Crystal  Space group  Case  Functional  Remark  Result  measured
La4S3Se3  Pmc2_1  Cl_S center (site 1 of 3), 8.33% Cl  PBE+D3  -  theoretical widest gap near the Fermi level 0.539 eV; theoretical gap between filled and empty levels 0.000 eV  -
Ti  -  (0001) film, about 9 Å thick, with Nb for the outermost Ti  DFT-r2SCAN  -  density of states within about 0.2 eV of the Fermi level 1.857 states/eV per atom  -
CsAuBr3 perovskite (100)  I4/mmm  11.9 Å film  revTPSS  -  electron affinity 5.23 eV  -
Cd3In (010)  Immm  11.1 Å film  DFT-PBEsol  -  density of states within about 0.2 eV of the Fermi level 0.319 states/eV per atom  -
Pb2SeTe  R-3m  (11-20) surface, 4.5 Å film  DFT-PBE  -  mean distance to the nearest neighbour 2.911 Å; distance between the film's outermost nuclei 2.447 Å; shortest distance between two atoms 2.860 Å  -
YS  -  (001) film, about 11 Å thick, with La for the outermost Y  DFT (LDA)  -  density of states within about 0.2 eV of the Fermi level 0.481 states/eV per atom  -
ilmenite-type ZnTiO3  R-3  (0001) surface, 14.1 Å film  SevenNet-l3i5 (machine-learned potential)  -  surface energy 0.46 J/m2  -
Sb2STe2  P3m1  Cl_S center (site 2 of 3), 1 in 9  PBE+D3(BJ)  -  lattice constant a 4.181 Å; lattice constant c 28.41 Å; mean distance from the doped site to its 3 nearest neighbours 2.951 Å; change in volume per atom 0.560 %  -
TiSnS4  P-3m1  neutral Sn vacancy, 24-atom cell, from the pure elements  SevenNet-l3i5 (machine-learned potential)  doubtful: it includes the strain energy of another functional's geometry  defect formation energy 3.08 eV  -
delafossite CuInO2  R-3m  Ni_Cu center, 1 in 7  DFT-r2SCAN  -  lattice constant a 3.314 Å; lattice constant c 17.38 Å; mean distance from the doped site to its 2 nearest neighbours 1.816 Å; change in volume per atom 0.113 %  -
rock-salt CeS  -  -  revPBE  -  mean Fermi velocity 1.310 10⁵ m/s  -
zinc-blende HgSe  F-43m  -  DFT-PBEsol  -  energy of formation -0.20 eV/atom  formation enthalpy = -43.3 kJ/mol
YScN2 (100)  P4/nmm  10.1 Å film  SCAN  doubtful: it includes the strain energy of another functional's geometry  surface energy 2.40 J/m2  -
Cd3HgSeS3  Pm  -  PBE+D3  -  mean electron mass 0.06 m_e  -
HfTiO4  P21/m  (010) surface, 5.8 Å film  DFT-r2SCAN  -  ionization energy 7.93 eV  -
tetragonal AgInSe2 (110)  -  8.6 Å film  r2SCAN+D3(BJ)-ATM  -  theoretical band gap 1.45 eV  bulk AgInSe2 (I-42d): band gap = 1.23 eV (approximate)
InS  -  Ge_In center in a sheet, 5.56% Ge  DFT (LDA)  doubtful  net spin moment of the cell 0.500 μB; largest spin moment on one atom 0.114 μB  -
CeAgCuGe2  I-4m2  -  DFT-PBE  -  volume 19.3 Å³/atom  -
InP  I-4m2  Zn_In center, under +2% of biaxial strain in the (001) plane, 1 in 16  MACE-MPA-0+D3(BJ) (machine-learned potential)  -  substitution energy 0.02 eV  -
K2NiF4-type Ba2RuO4 (001)  I4/mmm  20.4 Å film  DFT-PBE  -  mean distance to the nearest neighbour 2.239 Å; distance between the film's outermost nuclei 17.68 Å; shortest distance between two atoms 2.008 Å  -
FeSi-type RuSi  P213  -  DFT-r2SCAN  -  theoretical widest gap near the Fermi level 0.289 eV; theoretical gap between filled and empty levels 0.289 eV  band gap = 0.26 eV (electrical transport)
Cd2ZnTe3  Imm2  -  optB88-vdW  doubtful: it includes the strain energy of another functional's geometry  energy of formation -0.42 eV/atom  -
PbZrS3 (010)  Pnma  7.4 Å film  DFT (LDA)  -  electron affinity 4.61 eV  -
Ba2F2ICl  P4mm  -  WC  doubtful: it includes the strain energy of another functional's geometry  energy of mixing from BaFI and BaFCl in the P4/nmm structure 22.21 meV/atom  -
Cu  Fm-3m  (111) surface, 10.3 Å film  EAM (force field)  -  surface energy 1.24 J/m2  Cu (Fm-3m): mean surface energy = 1.78 J/m²
In5AlN2Sb4  Pm  -  DFT-PBE  -  density of states within about 0.4 eV of the Fermi level 0.194 states/eV per atom  -
rock-salt PbSe  Fm-3m  (001) surface, 15.3 Å film  HSE03  -  theoretical smallest direct gap 0.974 eV  bulk PbSe (rocksalt, Fm-3m): smallest direct gap = 0.29 eV (300 K)
Hg3B2O6  R-3c  sheet, 1 layer  HSE06@PBE  -  theoretical band gap 5.15 eV  -
zinc-blende AlP  -  -  DFT-PBEsol  doubtful  bulk modulus 87 GPa  bulk modulus = 95 GPa
Lu2TaNbO8  P2  neutral O vacancy (site 1 of 4), 24-atom cell, from the pure elements  MACE-MPA-0+D3(BJ) (machine-learned potential)  -  defect formation energy 6.19 eV  -
In3Al2As5  Imm2  (100) surface, 8.4 Å film  DFT-PBEsol  -  electron affinity 4.02 eV  -
MoSSe  P-6m2  Te_S center, 1 in 8  PBE+D3(BJ)  -  substitution energy 1.11 eV  -